First-principles data

HSE06 run on ordered As2S1.5Se1.5, neutral V_S (site 2 of 3) in a sheet, 30-atom cell finished: theoretical largest spacing between adjacent energy levels near the Fermi level = 1.370 eV, theoretical E_gap (HOMO-LUMO) = 1.370 eV
PBEsol run on MoSi3C4 [P3m1], neutral Cu interstitial, 32-atom cell (remark: doubtful: the average over energy may be far from the value at the Fermi level itself, and can even change the other way) finished: mean density of states in a window of roughly ±0.4 eV centred on EF = 0.345 states/eV per atom
LDA run on Mg2GeSiN4 [Pc] finished: volume = 11.1 Å3/atom
r2SCAN run on O8Si3Ti [No. 81] (remark: doubtful: it includes the strain energy of another functional's geometry) finished: alloy formation enthalpy from the I-42d parent compounds SiO2 and TiO2 = 21.53 meV per atom
LDA run on ordered Si0.5Ge0.5 [No. 51] finished: theoretical energy band gap = 0.27 eV [experiment: Si0.5Ge0.5 (alloy, amorphous): optical gap = 1.45 eV (film, hydrogenated a-Si,Ge:H, about 50 at.% Ge, glow discharge, Tauc plot)]
LAK run on InAl5As6 [P-3m1] finished: mean density of states in a window of roughly ±0.4 eV centred on EF = 0.228 states/eV per atom
PBE run on Ca3Cl2Cu2O4(101) surface [No. 139], 11.5 Å film finished: mean distance to the closest neighbouring atom = 2.217 Å, height difference between the highest and lowest nuclei in the film = 11.23 Å, closest atom–atom distance = 1.907 Å
PBE run on Ga2TiZn [No. 123], Ag_Zn, 1 in 8 finished: mean density of states in a window of roughly ±0.4 eV centred on EF = 0.339 states/eV per atom
GW (G0W0@PBE) run on 3C-CSi finished: theoretical energy band gap = 2.22 eV [experiment: band gap = 2.4 eV (cubic 3C zincblende)]
PBEsol run on NaPSn(11-20) surface [No. 186], 3.9 Å film finished: ionization potential = 3.59 eV
r2SCAN run on AgCuIn4 [No. 97], neutral Cu_In, 24-atom cell, from the pure elements finished: formation energy = 0.69 eV
PBE+D3(BJ) run on ordered In0.75Ga0.25Se0.75S0.25 [No. 156], Sn_In (next to 1 In and 3 S), under -2% of biaxial strain in the (0001) plane (on the ordered crystal's own axes), 16.7% Sn finished: cell parameter a = 3.842 Å, c lattice constant = 16.51 Å, mean dopant–neighbour distance over the 4 closest atoms = 2.812 Å, volumetric strain based on volume per atom = -0.871 %
RPBE+D3 run on BaF4Sn [No. 129], sheet, 1 layer (remark: doubtful: it includes the strain energy of another functional's geometry) finished: enthalpy of formation = -3.05 eV/atom
HSE06 run on rhombohedral GeSe, sheet, 1 layer finished: theoretical direct gap Eg,dir = 3.254 eV [experiment: GeSe (Pnma): smallest direct gap = 1.52 eV (nanostructure, 4 layers, diffuse reflectance)]
PBEsol run on ordered In0.75Ga0.25Se, sheet finished: mean distance to the closest neighbouring atom = 2.568 Å, thickness between the outermost atoms = 5.328 Å, cell parameter a = 3.928 Å, unit cell dimension b = 6.814 Å, In–neighbour distance averaged over the 4 closest atoms = 2.653 Å, Ga–neighbour distance averaged over the 4 closest atoms = 2.523 Å
LDA run on B20 CrSi(001) surface, 11.4 Å film (remark: doubtful) finished: work function = 4.65 eV [experiment: CrSi (P213): work function = 3.47 eV (298 K)]